DFT results

A15 V3Si (Pm-3n) by BLYP => formation energy from the elements -0.31 eV per atom; vs experiment: formation enthalpy = -154.9 kJ/mol (cubic)
hexagonal Hf$_{3}$ZrN$_{4}$ (P-6m2) by PET-OMAD-S (machine-learned potential) => formation energy from the elements -1.92 eV per atom
rhombohedral TiSiC$_{2}$ (R3m) by GGA-PBE => formation energy from the elements -0.12 eV per atom
L12 HfAl3 (Pm-3m) by r²SCAN => formation energy from the elements -0.41 eV per atom; vs experiment: HfAl3 (I4/mmm): formation enthalpy = -148 kJ/mol (give or take 0.021, at 300 K, by direct drop calorimetry)
orthorhombic SnSi$_{3}$O$_{8}$ (Immm) by SCAN => formation energy from the elements -2.56 eV per atom
Ta2RuCu (P4mm) by GGA-PBEsol => formation energy from the elements -0.11 eV per atom
trigonal Y$_{3}$Ag$_{2}$Ir (P-3m1) by GGA-PBEsol => formation energy from the elements -0.52 eV per atom
TaRhW2 (P4/mmm) by r²SCAN => formation energy from the elements 0.04 eV per atom
RuCuAl2 (P4/mmm) by GGA-PBEsol => formation energy from the elements -0.51 eV per atom
BAlN2 (P-4m2) by GGA-PBEsol => formation energy from the elements -1.09 eV per atom
tetragonal Al$_{2}$NP (P-4m2) by DFT-LDA => formation energy from the elements -0.87 eV per atom
rhombohedral NaTlSe$_{2}$ (R-3m) by r²SCAN => formation energy from the elements -0.66 eV per atom
trigonal AlTaCN (P3m1) by optB86b-vdW => formation energy from the elements -0.59 eV per atom
half-Heusler LiAlSi by DFT-LDA => formation energy from the elements -0.25 eV per atom
trigonal Al$_{2}$AsP (P3m1) by GGA-PBEsol => formation energy from the elements -0.49 eV per atom
TiWC (R3m) by r2SCAN+rVV10 => formation energy from the elements -0.42 eV per atom
tetragonal Zr$_{2}$HfC$_{3}$ (I4/mmm) by PET-OMAD-S (machine-learned potential) => formation energy from the elements -0.96 eV per atom
trigonal InGa$_{2}$N$_{3}$ (P3m1) by PET-OMAD-S (machine-learned potential) => formation energy from the elements -0.34 eV per atom
tetragonal HfZrTi$_{2}$N$_{4}$ (P4/mmm) by rVV10 (remark: doubtful: it includes the strain energy of another functional's geometry) => formation energy from the elements -1.72 eV per atom
B2 MgAu by GGA-PBE => formation energy from the elements -0.62 eV per atom
TiNb3C4 (Pm-3m) by GGA-PBEsol => formation energy from the elements -0.74 eV per atom
RhNiAl2 (P4/mmm) by GGA-PBEsol => formation energy from the elements -0.87 eV per atom
tetragonal Ti$_{2}$HfC$_{3}$ (I4/mmm) by PET-MAD-S 1.6 (machine-learned potential) => formation energy from the elements -1.04 eV per atom
Na2LiY3S6 (C2/m) by PET-OMAD-S (machine-learned potential) => formation energy from the elements -1.90 eV per atom